First-principles data

AgAlGeS4 (I-4), -2% uniaxial strain along [001]; PET-OMAD-S+D3(BJ) (machine-learned potential); volume 20.7 Å³ per atom
Ru$_2$RhNi$_2$Ga$_5$ intermetallic (R$\bar{3}$m, #166), -1% [0001] uniaxial strain; r2SCAN; average DOS within approximately ±0.2 eV of the Fermi level 0.382 states/eV per atom; strain-induced change in total energy 1.018 meV/atom; uniaxial stress σ (positive in tension) -2.505 GPa
ordered Cd$_{0.5}$Hg$_{0.5}$S (Pna2$_1$, #33), +1.5% (001) biaxial strain; HSE06; theoretical band gap 1.29 eV
Ag2TeBr6 (R-3); rev-vdW-DF2 (remark: doubtful); electron effective mass m* 0.81 m₀
KHF$_2$ (potassium bifluoride) (R$\bar{3}$m, #166); N12; volume 17.0 Å³ per atom; vs experimental value: KHF2 (I4/mcm): volume 13.68 Å³/atom (diffraction)
Mg2Zn3Te5 (Imm2); PBEsol; volume 30.0 Å³ per atom
YSc$_4$GaN$_6$ (yttrium scandium gallium nitride) (P3m1, #156), at the lattice parameters of YSc$_4$InN$_6$; HSE06; theoretical band gap 1.32 eV
TiFe6Ge4Si2 (P6/mmm), +3% uniaxial strain along [1-100]; PBEsol (remark: doubtful); magnetization M 0.00 μB per atom
Zn$_3$Mg$_2$S$_4$Se (Imm2, #44); MS-B86bl; theoretical minimum direct band gap 2.723 eV
LaZrNi2Ge2 (P-3m1); PBEsol; volume 17.9 Å³ per atom
Li2Ni3As (R-3m); r²SCAN+rVV10 (remark: doubtful: it includes the strain energy of another functional's geometry); formation enthalpy -0.29 eV per atom
Ca2N2Br (C2/c), +1% biaxial strain in the (010) plane; LAK (remark: doubtful: the average over energy may be far from the value at the Fermi level itself, and can even change the other way); average DOS within approximately ±0.2 eV of the Fermi level 0.328 states/eV per atom
Y$_2$MnZn$_4$Ga$_3$ intermetallic (P$\bar{4}$m2, #115); r2SCAN; C13 62.10 GPa; C33 140.3 GPa; C44 55.02 GPa; highest spin magnetic moment among all atomic sites 4.044 Bohr magnetons; VRH Poisson's ratio 0.257; longitudinal sound speed in the polycrystalline material 4.848 km s⁻¹
MgTiO$_3$ (magnesium titanate) (Cmcm, #63); rigid-ion Morse (force field); lowest zone-centre optic mode frequency (negative when imaginary) 55.92 cm^-1
AlTe$_2$ (aluminum telluride) (P$\bar{1}$, #2); LDA (VWN); theoretical minimum direct band gap 0.230 eV
In3Ga2BSb6 (P3m1); r2SCAN; formation enthalpy 0.00 eV per atom
Fe$_2$MnNi intermetallic (Fm$\bar{3}$m, #225); MS-PBEl; magnetization M 2.04 μB per atom
TiRhAgAl intermetallic (I$\bar{4}$m2, #119); HSE06 (remark: doubtful: the cell is unstable against strain in DFT); C11 125.4 GPa; C12 210.3 GPa; C13 135.4 GPa; C33 216.9 GPa; C44 15.59 GPa
Rh3Al4 (R-3m); MS2 (remark: doubtful: it includes the strain energy of another functional's geometry); formation enthalpy -0.90 eV per atom
C12H8Br2AuN4 (#2); LDA; volume 11.2 Å³ per atom
ZrPd$_2$In intermetallic (P4/mmm, #123); r²SCAN+SOC; volume 18.4 Å³ per atom
RbK3I4 (Cmmm); PBEsol; volume 44.5 Å³ per atom
C$_8$H$_8$I$_4$ (P2$_1$/c, #14), at the lattice parameters of C$_8$H$_8$Br$_4$; PBEsol+D3; orientationally averaged effective hole mass (harmonic average) 1.086 m₀
TaV5Rh2 (P-4m2), +2% biaxial strain in the (001) plane, other dimensions held; r2SCAN; strain-induced change in total energy 18.52 meV/atom; mean biaxial stress (tension positive) 10.31 GPa
ZrHgCu$_2$S$_2$Te$_2$ (C2, #5), -2.25% [001] uniaxial strain; HSE06; volume 25.7 Å³ per atom
CaZn2O3 (P3m1); PBEsol (remark: doubtful); ε$_∞$ (isotropic average) 4.572; direction-averaged n(0) 2.138
hexagonal strontium nickelate, +1.6% (11$\bar{2}$0) biaxial strain; AM05; strain-induced change in total energy 4.257 meV/atom; mean biaxial stress (tension positive) 3.644 GPa
CsRbOsO$_4$ (cesium rubidium osmium oxide) (I$\bar{4}$, #82); LDA; electron effective mass m* 2.53 m₀
Cd$_2$Sn$_2$SeTe$_3$ (Cmmm, #65); PET-OMAD-S (machine-learned potential) (remark: without LO-TO splitting); highest optical phonon frequency at Γ 130 cm^-1
Cd4ZnSe5 (I-4); SCAN+rVV10; orientationally averaged effective hole mass (harmonic average) 0.214 m₀
YbCl$_2$ (ytterbium(II) chloride) (Pnnm, #58), at the lattice parameters of YbBr$_2$; HSE06; average nearest-neighbor distance 2.819 Å; average Cl-site bond length (3 nearest neighbors) 2.862 Å
Hf$_4$NbC$_4$ (hafnium niobium carbide) (I4/m, #87), -1% (001) biaxial strain; LDA; average DOS within approximately ±0.2 eV of the Fermi level 0.446 states/eV per atom